DFT results

* MnFeO3 in R3: WC near-Fermi-level density of states (DOS, window half-width ≈ 0.2 eV) 0.619 states/eV per atom, spin polarisation in the vicinity of the Fermi level -8.31 %, maximum atom-resolved spin moment 3.623 μ_B
* SrPtTeO6 in P312, -4.5% biaxial strain in the (0001) plane: r2SCAN cell volume per atom 13.6 Å3/atom
* hexagonal close-packed ruthenium: r2SCAN Debye temperature from elastic constants 565.4 K [lab value: Debye temperature 600 K (hexagonal, approximate)]
* Cu2Sb-type manganese aluminum germanide in P4/nmm, +1% isotropic strain within the (110) plane: r2SCAN+rVV10 magnetic moment per atom 0.79 μ_B/atom [lab value: unstrained MnAlGe (Cu2Sb type, P4/nmm): saturation moment per atom 0.567 μB]
* BeAg2SiO4 in I-4: MACE-MPA-0 (machine-learned potential) cell volume per atom 11.5 Å3/atom
* Ca3Zn2Ga in P4/mmm, +1% (100) biaxial strain, out-of-plane dimension fixed: LDA computed band gap Eg 0.00 eV
* BaSr2NiSi2O8 in P-3m1: PBEsol C44 54.30 GPa, maximum atom-resolved spin moment 1.636 μ_B, Poisson's ratio (Voigt–Reuss–Hill average) 0.269, polycrystalline P-wave velocity 6.180 km s⁻¹, aggregate shear-wave velocity VS 3.476 km s⁻¹, Debye temperature from elastic constants 492.4 K
* Sc4SnO8 in C2/m, in the Ga4SnO8 lattice: HSE06 computed smallest valence-to-conduction band gap at the same k-point 5.916 eV
* TiNbC in R-3m: PBEsol cell volume per atom 13.4 Å3/atom
* TiGeSi2O8 in Immm, -0.8% isotropic strain within the (001) plane: optB88-vdW elastic strain energy 2.705 meV per atom, avg. in-plane stress (+ = tension) -6.042 GPa
* CdGeTeO6 in P312: MACE-MPA-0 (machine-learned potential) wavenumber of the lowest-lying optical phonon at the Brillouin zone centre (negative if imaginary) 118.2 1/cm
* δ-AuSn in P63/mmc, +3% uniaxial strain along [1-100]: HSE06 cell volume per atom 23.1 Å3/atom [lab value: unstrained AuSn (P63/mmc): volume 22.35 Å³/atom (diffraction)]
* Ga3AlN4 in Pmm2: r2SCAN length of lattice vector a 3.158 Å, unit-cell parameter b 6.317 Å, c 4.463 Å, crystallographic density Dx 5.449 g/cm^3, average nearest-neighbour interatomic distance 1.916 Å, mean nearest-neighbour (NN) distance of nitrogen for a coordination number of 4 1.934 Å
* Ge2Sb2S2Te3 in R3m: r2SCAN+rVV10 wavenumber of the lowest-lying optical phonon at the Brillouin zone centre (negative if imaginary) 29.37 1/cm
* Sc2S3 in C2/m, -2.25% uniaxial strain along [010]: r2SCAN (remark: without LO-TO splitting) highest optical phonon frequency at Γ 382 1/cm
* KGeAs in P3m1: r2SCAN+D3(BJ) ΔHf -0.40 eV atom⁻¹
* ZnAl2Se4 (zinc aluminum selenide) in P-42m: PBEsol on HSE06 bands + spin-orbit coupling orientation-averaged electron mobility at 300 K 399.5 cm²/Vs, electron mobility in the ab plane at 300 K 403.6 cm²/Vs, mobility of electrons parallel to the c axis at T = 300 K 391.2 cm²/Vs, one-third of the trace of the hole mobility tensor at 300 K 20.97 cm²/Vs, basal-plane μp at 300 K 23.85 cm²/Vs, μh,c (300 K) 15.21 cm²/Vs
* TlAlF4 (thallium tetrafluoroaluminate) in P4/mmm: PET-MAD-S 1.6 (machine-learned potential) (remark: without LO-TO splitting) highest optical phonon frequency at Γ 641 1/cm
* CsKLuInCl6 in R3, on the lattice of CsKScInCl6: PBE0 computed smallest valence-to-conduction band gap at the same k-point 4.949 eV
* LaWN3 (lanthanum tungsten nitride) in Cmcm: PBEsol (remark: doubtful) harmonic mean of the directional hole effective masses 1.127 m_e
* rutile VO2 in P42/mnm, at 2.5 GPa: PBEsol near-Fermi-level density of states (DOS, window half-width ≈ 0.2 eV) 0.499 states/eV per atom, spin polarisation in the vicinity of the Fermi level 79.19 %, maximum atom-resolved spin moment 0.852 μ_B
* spinel nickel germanate, pressurized to 16 GPa: rigid-ion Morse (force field) (remark: without LO-TO splitting) highest optical phonon frequency at Γ 977 1/cm
* BaAg2TiF8 in P2/m, +1.5% biaxial strain in the (100) plane: r2SCAN cell volume per atom 16.0 Å3/atom
* Ga2Al2As2PSb in P2: PBEsol computed band gap Eg 0.41 eV